First-principles data

r2SCAN gives La17Se24 in No. 82 a magnetic moment per atom of 0.0 μB per atom.
r2SCAN gives the (100) face of Ca9Si4O16(O2) in No. 14 a γ_surf of 0.8 J/m^2.
PBEsol predicts that Ni2In2Ga in No. 164 has a volume per atom of 16 Å³ per atom.
r2SCAN gives caustic potash (KOH) in No. 63 a crystal density of 2.13 g/cc and an E_coh of 3.43 eV per atom. As measured, KOH (P21/m) has a cohesive energy of 980.82 kJ/mol (enthalpy of atomisation at 298 K). As measured, KOH (α, P21/m) has a density of 2.12 g/cm³ (298 K).
r2SCAN+rVV10 gives La32RuBi15Sb16 in No. 221 a crystal density of 7.09 g/cc, an energy above the convex hull of competing phases of 32 meV atom⁻¹, an E_coh of 4.86 eV per atom and an electronic density of states at the Fermi level N(EF) of 0.14 per eV per atom.
r2SCAN+U predicts that CrTa16Mo7O48 in P1 has a crystal density of 8.49 g/cc.
r2SCAN gives LuCuZn2O4 in No. 164 a bulk modulus K of 140 GPa.
r2SCAN gives Ta2Fe3GaAs in No. 160 a modulus of rigidity (G) of 117 GPa and a Young's modulus E of 298 GPa.
r2SCAN+rVV10 gives Ga2Te2Se in Cc a theoretical direct gap Eg^dir of 1.58 eV. Measurements on Ga2Te2Se (defect zincblende, vacancies without long-range order, F-43m) find a band gap of 1.27 eV (optical transmission and reflectance).
r2SCAN gives rubidium monouranate (Rb2UO4) in No. 139 a crystal density of 5.92 g/cc, an energy above the convex hull of competing phases of -90 meV atom⁻¹ and an E_coh of 5.46 eV per atom.
r2SCAN predicts that Zr4MoC5 in No. 166 has an elongation ratio of the Wulff shape of 1, an equilibrium morphology flatness of 1, a relative area of the most exposed facet family in the Wulff construction of 100 %, a weighted surface energy γ̄ (Wulff shape) of 1.47 J/m^2, a 5 nm particle formation energy of -0.614 eV per atom and an ECS sphericity of 0.81.
r2SCAN gives BeCN2 in No. 57 a crystal density of 2.13 g/cc and an E_coh of 5.76 eV per atom.
r2SCAN predicts that Rb2CdO2 in No. 14 has a bulk modulus K of 44 GPa.
HSEsol gives BaMg15Zn16Te32 in F222 a theoretical bandgap energy of 2.4 eV.
HSE06 gives Sr3SnTe4 in No. 166 a theoretical bandgap energy of 2.0 eV.
r2SCAN gives Ba2OsO6 in Fm-3m a weighted surface energy γ̄ (Wulff shape) of 0.30 J/m^2, an equilibrium morphology flatness of 1, an elongation ratio of the Wulff shape of 1 and a 5 nm particle formation energy of -2.040 eV per atom.
r2SCAN+rVV10 predicts that Cu4GeS2F4 in No. 128 has a formation energy from the elements of -1.1 eV per atom.
r2SCAN predicts that the δ′-dititanium nitride (101) surface has an E_vac − EF of 2.8 eV.
r2SCAN+rVV10 gives Ti9S10 in No. 194 (remark: the magnetic order is undecided) a maximum local magnetic moment of 0.51 Bohr magnetons, a net magnetization of 0.00 T, an absolute spin polarisation at the Fermi level of 0.00 % and an energy gain of the FM state over the most stable alternative spin configuration of -1 meV per magnetic atom.
r2SCAN+rVV10 predicts that Mg2Sn2As3P in C2 has a modulus of rigidity (G) of 26 GPa and a Young's modulus E of 67 GPa.
r2SCAN gives Cs3TaO4 in No. 62 a bulk modulus K of 27 GPa.
PBEsol gives the TaPt (001) surface in No. 51 a γ_surf of 2.3 J/m^2.
rev-vdW-DF2 predicts that PtBr2F2 in No. 14 has a crystal density of 6.48 g/cc and an energy above the convex hull of competing phases of 36 meV atom⁻¹.
r2SCAN+rVV10 gives the Cu3Au2 (105) surface in No. 139 a γ_surf of 1.6 J/m^2. Experimentally, Cu0.6Au0.4 (alloy) has a mean surface energy of 0.93 J/m² (1123 K).